formula  space group  case  theory  remark  result  experimental value
CaAu2  No. 74  -  DFT-PBEsol  -  unit-cell edge length a 4.5742 Å; unit-cell parameter b 6.985 Å; c-axis length 8.1621 Å  a = 4.6, b = 7.085, c = 8.055 Å (diffraction, on the paper's own axes)
layered hexagonal phase of GaN containing zinc at 16.7% and zirconium at 16.7% of the cation sites, constrained to stay flat  -  in-plane cell vectors of the wurtzite phase's (0001) plane scaled by -2% biaxial strain, one special quasi-random Ga32Zn8Zr8N48 cell  DFT (LDA)  not checked against measurements  cell parameter a 3.173 Å; unit-cell parameter c 5.222 Å  -
zinc blende Al0.67Sc0.33N with Zn on 2.08% of the cation sites and Hf on 2.08% of the cation sites  -  stress-free, one quasi-random Al30Sc16HfZnN48 cell  DFT-r2SCAN  not checked against measurements  cell parameter a 4.554 Å  -
zb-Zn0.67Mg0.33O:Al with Al on 4.17% of cation sites and compensating cation vacancies on 2.08%  -  0 GPa, Zn29Mg16Al2O48 quasirandom supercell, single configuration  DFT-r2SCAN  not checked against measurements  cell parameter a 4.546 Å  -
Zn0.67Mg0.33O with 8.33% of anion sites occupied by Se, in the layered hexagonal form held flat  -  0 GPa, Zn32Mg16O44Se4 quasirandom supercell, single configuration  DFT-r2SCAN  not checked against measurements  cell parameter a 3.519 Å; unit-cell parameter c 4.513 Å  -
a (001) superlattice of anatase TiO2 and HfO2  -  5 and 1 cation planes in turn, stress-free, space group C2, the ideal anatase cell's axes a ≤ b  r²SCAN+rVV10  not checked against measurements  lattice parameter along the a axis 3.811 Å; unit cell parameter b 3.811 Å; c-axis length 9.697 Å; volume per f.u. 35.20 Å^3  -
Ruddlesden-Popper-type Ba4Hf3O10  -  (001) film coherently strained by 0% in plane, I4/mmm, undistorted RP cell frame with a ≤ b  DFT-PBEsol  not checked against measurements; its symmetry isn't settled  lattice parameter along the a axis 4.158 Å; unit cell parameter b 4.158 Å; c-axis length 29.940 Å; volume per f.u. 258.77 Å^3; ⟨B–X–B⟩ angle (B = octahedral cation, X = bridging anion) 179.2 degrees  -
ZB Zn0.67Mg0.33O:Li (Li on 8.33% of cation sites, compensating V_O on 4.17% of O sites)  -  0 GPa, Zn28Mg16Li4O46 quasirandom supercell, single configuration  r²SCAN+rVV10  not checked against measurements  cell parameter a 4.549 Å  -
zinc blende GaN with Be on 12.5% of the cation sites and Ge on 12.5% of the cation sites  -  stress-free, one quasi-random Ga36Be6Ge6N48 cell  DFT (LDA)  not checked against measurements  cell parameter a 4.388 Å  -
(K, Ta) co-doped Ruddlesden-Popper Sr5Ti4O13 (2 K on Sr sites and 2 Ta on Ti sites per 2 formula units)  -  lowest-energy ordering found, relaxed to zero stress, SG C2, in-plane axes of the ideal Ruddlesden-Popper cell labeled a ≤ b  DFT (LDA)  not checked against measurements  lattice parameter along the a axis 3.860 Å; unit cell parameter b 3.860 Å; c-axis length 36.198 Å; volume per f.u. 269.71 Å^3; ⟨B–X–B⟩ angle (B = octahedral cation, X = bridging anion) 169.7 degrees  -
rock-salt GaN co-doped with 12.5 at.% Li and 25 at.% Ti (cation basis)  -  0 GPa, Ga30Ti12Li6N48 quasirandom supercell, single configuration  DFT-PBEsol  not checked against measurements  cell parameter a 4.231 Å  -
Y,V-codoped polar orthorhombic ZrO2 (Pca2₁) with 6.25% Y and 6.25% V on the cation sites  -  0 GPa, Zr28Y2V2O64 quasirandom supercell, single configuration  DFT-PBEsol  not checked against measurements  cell parameter a 5.287 Å; b-axis lattice parameter 5.050 Å; unit-cell parameter c 5.084 Å  -
layered hexagonal phase of ZnO containing sodium at 8.33% and aluminum at 8.33% of the cation sites, constrained to stay flat  -  0 GPa, Zn40Na4Al4O48 quasirandom supercell, single configuration  DFT (LDA)  not checked against measurements  cell parameter a 3.397 Å; unit-cell parameter c 4.347 Å  -
layered hexagonal phase of GaN containing zinc at 16.7% and germanium at 16.7% of the cation sites, constrained to stay flat  -  0 GPa, Ga32Zn8Ge8N48 quasirandom supercell, single configuration  DFT-r2SCAN  not checked against measurements  cell parameter a 3.307 Å; unit-cell parameter c 4.741 Å  -
(Sr, Zr) co-substituted perovskite BaTiO3 (6 Sr on Ba sites and 6 Zr on Ti sites per 8 formula units)  -  single SQS, fully relaxed, space group Cc, pseudocubic a ≤ b ≤ c  DFT-PBEsol  not checked against measurements  lattice parameter along the a axis 4.061 Å; unit cell parameter b 4.061 Å; c-axis length 4.083 Å; volume per f.u. 67.33 Å^3  -
rock-salt AlN co-doped with 8.33 at.% Li and 8.33 at.% P (cation basis)  -  0 GPa, Al40Li4P4N48 quasirandom supercell, single configuration  r²SCAN+rVV10  not checked against measurements  cell parameter a 4.022 Å  -